Simulation summary

According to PET-OMat-S (machine-learned potential), tetragonal RhPt₂Cu₄Ni (I4/mmm, No. 139) (-1% biaxial strain in the (001) plane) has a volume of 13 Å^3/atom.
Experimentally, unstrained MoO3 (Pnma) has a volume of 12.69 Å³/atom (diffraction). According to r2SCAN+rVV10, MoO₃-II (-1% biaxial strain in the (001) plane) has a volume of 12 Å^3/atom.
According to PET-OMat-S+D3(BJ) (machine-learned potential), monoclinic C₂F₆Se (P2₁/m, No. 11) (at 4.5 GPa) has a volume of 12 Å^3/atom.
According to PET-OMAD-S (machine-learned potential), orthorhombic CsKBi₃ (Fmmm, No. 69) has a volume of 44 Å^3/atom.
According to r2SCAN+rVV10, monoclinic SnSi₄O₉ (C2, No. 5) has a volume of 11 Å^3/atom.
Experimentally, CF4 (C2/c) at ambient pressure has a volume of 13.32 Å³/atom (diffraction). At the rVV10 level, alpha-CF₄ (C2/c, No. 15) (at 1 GPa) shows a volume of 12 Å^3/atom.
According to GGA-PBEsol, Sc4Ru (I4/m) has a volume of 21 Å^3/atom.
At the GGA-PBEsol level, tetragonal Ba₇Sc₃N₂ (I4/mmm, No. 139) shows a volume of 38 Å^3/atom.